HSE12s run on AgCu4 (P4/nmm), (001) surface, 17.1 Å film (remark: doubtful) finished: work function = 4.35 eV
OFR2 run on KMgSbBr2Cl4 (C2) finished: volume = 29.7 Å³ per atom
PET-OMat-S (machine-learned potential) run on trigonal Ti6Ta2Mo (P-3) finished: lowest optical phonon at the zone centre (negative if imaginary) = 40.11 cm⁻¹
vdW-DF3-opt2 run on Zn4CdIn3Ga4 (I4mm) (remark: doubtful) finished: energy of mixing from ZnInGa and ZnCdGa in the P4/nmm structure = 2.816 meV/atom
optB86b-vdW run on WC-type VN finished: volume = 8.5 Å³ per atom [measured: VN (Fm-3m): volume = 8.82 Å³/atom (293 K, diffraction)]
HSE run on NbCo4Al5 (P4/mmm), (110) surface, 8.0 Å film finished: density of states within about 0.2 eV of the Fermi level = 0.394 states/eV per atom
HSE run on orthorhombic Na6Np2O7N (Cmmm), close pair (remark: doubtful) finished: computed widest gap near the Fermi level = 1.206 eV
r²SCAN run on triclinic Ta3Nb5P8 (P1), neutral missing Nb atom (v_Nb) (site 1 of 3), 32-atom cell finished: mean outward shift of the defect site's first shell of neighbours = -0.011 Å, largest shift of a host atom = 0.081 Å
vdW-DF2 run on WSO2 (Cmmm) (remark: doubtful: it includes the strain energy of another functional's geometry) finished: energy of formation = -1.50 eV per atom
GGA-PBEsol run on CdI2, freestanding sheet finished: ionization potential = 6.28 eV
HISS run on Ba2CuP2O8 (C2/m) (remark: not the ground state) finished: computed band gap = 4.74 eV
r²SCAN+D4 run on tetragonal AuAl (P4/nmm) finished: energy of formation = -0.38 eV per atom [measured: AuAl (phase not stated): formation enthalpy = -77.4 kJ/mol (assumed ordered)]